DFT results

| crystal | symmetry | system | method | result | experiment |
|---|---|---|---|---|---|
| Al5NP3As | Imm2 | (010) surface, 7.5 Å film | HSE | calculated smallest valence-to-conduction band gap at the same k-point 1.796 eV | - |
| Al2AsBi | I-42d | (110) slab, 4.3 Å thick layer | MS0 | calculated smallest valence-to-conduction band gap at the same k-point 1.999 eV | - |
| Sr2PtH6 | Cmce | (110) slab, 7.7 Å thick layer | HSE | calculated smallest valence-to-conduction band gap at the same k-point 3.007 eV | - |
| KLaSSe | R3m | (11-20) slab, 8.6 Å thick layer | HSE | calculated smallest valence-to-conduction band gap at the same k-point 3.239 eV | - |
| HfPt2S6 | R-3 | 2D sheet, number of layers: 2 | HISS+SOC | calculated smallest valence-to-conduction band gap at the same k-point 2.846 eV; directionally averaged hole effective mass (harmonic mean) 0.763 m0 | - |
| CsRbO | R3m | - | GGA-PBEsol | calculated smallest valence-to-conduction band gap at the same k-point 1.149 eV | - |
| Sn3Se3S | P21/m | sheet, 2 layers | HISS | calculated smallest valence-to-conduction band gap at the same k-point 0.808 eV | - |
| BaSe2O5 | C2/c | sheet, 2 layers | LDA | calculated smallest valence-to-conduction band gap at the same k-point 3.338 eV | - |
| ordered K0.5Li0.5Br | Cmcm | (010) slab, 7.2 Å thick layer | HSE | calculated smallest valence-to-conduction band gap at the same k-point 5.031 eV | - |
| Y3Sc2InN6 | C2/m | - | r²SCAN | calculated smallest valence-to-conduction band gap at the same k-point 1.097 eV | - |
| Th2N2Se | P-3m1 | (11-20) slab, 4.0 Å thick layer | HSE | calculated smallest valence-to-conduction band gap at the same k-point 2.340 eV | - |
| CsAgTeS3 | P2_1/c | (001) slab, 8.2 Å thick layer | HSE | calculated smallest valence-to-conduction band gap at the same k-point 3.142 eV | - |
| AlGeP | P3m1 | (11-20) slab, 7.8 Å thick layer | HSE | calculated smallest valence-to-conduction band gap at the same k-point 1.154 eV | - |
| MgZn2O3 | Cc | - | HSE | calculated smallest valence-to-conduction band gap at the same k-point 3.233 eV | MgZn2O3 (alloy, P63mc): band gap = 3.99 eV (film, optical transmission) |
| ordered InSe0.5S0.5 | Pmn2_1 | 2D sheet, number of layers: 3 | HISS | calculated smallest valence-to-conduction band gap at the same k-point 2.139 eV | - |
| AgCuAl2Se4 | I-42m | (100) slab, 8.4 Å thick layer | HISS+SOC | calculated smallest valence-to-conduction band gap at the same k-point 1.885 eV | - |